Crystal, Space group, System, Functional, Volume [Å³ per atom], measured
BiCo2F9, P321, -, GGA-PBEsol, 13.8, -
triclinic C₂₄H₁₂B₂N₄S₄, P-1, under 1.5 GPa, rVV10, 11.1, "C24H12B2N4S4 (P-1) at ambient pressure: volume 12.65 Å³/atom (173 K, diffraction)"
rhombohedral TaNbCN, R-3m, [0001] axis strained uniaxially by +2.4%, GGA-PBEsol, 10.9, -
rhombohedral SnGe₄S₃Te₂, R3m, "(0001) biaxial strain, ε = +2.4%", PET-OMAD-S (machine-learned potential), 23.2, -
tetragonal Ti-Co-Al compound TiCoAl₂, P4/mmm, -, TPSS, 13.6, -
rhombohedral Pb₂CGe, R3m, -, PET-OMat-S (machine-learned potential), 26.1, -
rhombohedral ZrSHCl, R3m, -, rVV10, 17.3, -
C7H10NO5P, P-1, at 2 GPa, HSE06+D3(BJ), 8.2, "C7H10NO5P (P-1) at ambient pressure: volume 9.23 Å³/atom (100 K, diffraction)"